DFT results

A (10-11) film of Ni3S2 (about 12 Å thick, with Mg for the outermost Ni) was studied in PBE, where its density of states within about 0.2 eV of the Fermi level equals 0.596 states/eV per atom. WMoSi4 (C2/m) was studied in PBE, where its shortest distance between two atoms equals 2.595 Å. Within PBEsol, the (11-20) surface of ZrMoP2 (P-6m2) (9.9 Å film) is found to have a density of states within about 0.2 eV of the Fermi level of 0.617 states/eV per atom. Within r2SCAN, AgAu (P4/mmm) is found to have a density of states within about 0.4 eV of the Fermi level of 0.259 states/eV per atom. A scandium-on-tungsten substitution in orthorhombic Mo₂WZrSi₄ (Pmm2) (1 in every 4 substituted) was studied in PBE, where its substitution energy equals -1.12 eV. The (001) surface of rock-salt ZrN (Fm-3m) (11.4 Å film) was studied in BLYP, where its density of states within about 0.2 eV of the Fermi level equals 0.361 states/eV per atom. The (100) surface of Ga2AlSb3 (Imm2) (6.5 Å film) was studied in PBEsol, where its surface energy equals 0.61 J/m2. monoclinic SnPb₃I₈ (P2/m) was studied in PBE+D3, where its mean electron mass equals 0.32 m_e. Within r2SCAN, trigonal Cd₂AsCl(112̄0) surface (P3m1) (4.5 Å thick layer) is found to have an ionization energy of 5.70 eV. Within MACE-MPA-0 (machine-learned potential), cubic Fe₄CuCoO₈ (F4̄3m) is found to have a shear modulus (Hill average) of 58.24 GPa, a Young's modulus (Hill average) of 155.9 GPa, a highest zone-centre vibration of the computed cell of 569.1 cm⁻¹, an energy of mixing from CuFe2O4 and CoFe2O4 in the I41/amd structure of -8.783 meV/atom, a Poisson's ratio (Hill average) of 0.339 and a longitudinal speed of sound in a polycrystal of 6.918 km/s. Within PBE, trigonal ordered InP₀.₅Sb₀.₅(112̄0) surface (P3m1) (8.9 Å thick layer) is found to have an ionization energy of 4.94 eV. Within GLLB-SC, the (001) surface of AlAs (Pa-3) (10.4 Å film) is found to have a calculated band gap of 2.39 eV. Measurements on bulk AlAs (phase not stated) find a band gap of 2.22 eV (77 K, indirect, excitonic gap, photoluminescence). monoclinic molybdenum tetraphosphide(001) surface (C2/c) (11.0 Å thick layer) was studied in PBE, where its density of states within about 0.2 eV of the Fermi level equals 0.323 states/eV per atom. orthorhombic GaInNAs (Pmc2₁) was studied in r2SCAN+D3(BJ) (remark: doubtful: it includes the strain energy of another functional's geometry), where its energy of mixing from In2NAs and Ga2NAs in the Pmc21 structure equals 81.51 meV/atom. beta-gallia(100) surface (C2/m) (11.9 Å thick layer) was studied in PBEsol, where its calculated band gap equals 2.21 eV. When bulk Ga2O3 (β, C2/m) is measured, the optical gap is 4.7 eV (single crystal, (100) face, UV transmission). Within LDA, trigonal ZnSrBaAs₂ (P3m1) (remark: doubtful: it includes the strain energy of another functional's geometry) is found to have an energy of formation of -0.88 eV/atom. A nitrogen-on-carbon substitution (site 1 of 6) in trigonal NbSiC₂ (P3m1) (5.56% N doping) was studied in PBE, where its density of states within about 0.4 eV of the Fermi level equals 0.207 states/eV per atom. Within SCAN, hexagonal Au₅Rb (P6/mmm) (remark: doubtful) is found to have a density of states within about 0.4 eV of the Fermi level of 0.219 states/eV per atom. Within PBEsol, a gallium-on-tin substitution (site 2 of 2) in hexagonal tin monocarbide (P6₃mc) (1 in every 16 substituted) (remark: doubtful) is found to have a substitution energy of 0.28 eV. Within PBE+D3, rhombohedral sodium bismuth disulfide(112̄0) surface (R3̄m) (4.0 Å thick layer) is found to have an ionization energy of 4.65 eV. Within WC, trigonal ordered In₀.₅Ga₀.₅Sb(112̄0) surface (P3m1) (6.7 Å thick layer) (remark: doubtful: it includes the strain energy of another functional's geometry) is found to have a surface energy of 0.44 J/m2. A sheet of MnBi2S4 (R-3m) (2 layers) was studied in rev-vdW-DF2, where its ionization energy equals 5.74 eV. orthorhombic cesium strontium chloride(110) surface (Cmcm) (4.1 Å thick layer) was studied in HSE06@PBE, where its calculated smallest direct gap equals 5.462 eV. The (001) surface of PdSb2 (Pa-3) (9.7 Å film) was studied in PBEsol, where its surface energy equals 0.68 J/m2. A neutral antimony monovacancy (site 1 of 2) in rhombohedral ordered AlP₀.₆Sb₀.₄ (R3m) (supercell size: 40 atoms, reference: pure elements) was studied in WC (remark: doubtful: it includes the strain energy of another functional's geometry), where its defect formation energy equals 2.83 eV. A neutral selenium monovacancy in trigonal MoTiSeTe₃ (P3m1) (supercell size: 24 atoms, reference: pure elements) was studied in LDA (remark: doubtful: it includes the strain energy of another functional's geometry), where its defect formation energy equals 1.75 eV. A beryllium-on-aluminum substitution (site 1 of 4) in trigonal Al₄Ga₂PAs₅ (P3m1) (25% Be doping) was studied in vdW-DF-cx (remark: doubtful), where its net spin moment of the cell equals 0.001 μB and its largest spin moment on one atom equals 0.001 μB. Within MACE-MPA-0+D3(BJ) (machine-learned potential), skippenite (Bi₂Se₂Te) is found to have a volume of 30.2 Å³/atom. In experiments on it, the volume is 29.43 Å³/atom (diffraction). Within PBE, beta-carborundum is found to have a lattice constant a of 4.379 Å, a density of 3.171 g/cm³, a mean distance to the nearest neighbour of 1.896 Å and a shortest distance between two atoms other than H of 1.896 Å. When it is measured, a = 4.36 Å (β (cubic)) and the density is 3.21 g/cm³ (β, cubic, theoretical). hexagonal Mg₂Ca(101̄0) surface (P6₃/mmc) (10.8 Å thick layer) was studied in PBEsol, where its mean distance to the nearest neighbour equals 3.206 Å, its distance between the film's outermost nuclei equals 9.076 Å and its shortest distance between two atoms equals 3.044 Å. Within PBE+D3(BJ), a nanosheet of tetragonal CdTeMoO₆ (P4̄2₁m) (layer number N = 1) is found to have a mean distance to the nearest neighbour of 1.867 Å, a height between the outermost atoms of 7.891 Å and a lattice constant a of 5.270 Å. A (112̄0) thin film of ordered Mg₀.₅Zn₀.₅O (slab thickness ca. 8 Å, Miller indices {110} in the underlying cubic lattice, Ni substitution at the outermost Mg positions) was studied in PBEsol, where its mean distance to the nearest neighbour equals 2.015 Å, its height between the outermost atoms equals 5.869 Å and its distance from a replaced site to the nearest atom of the rest of the film equals 1.976 Å.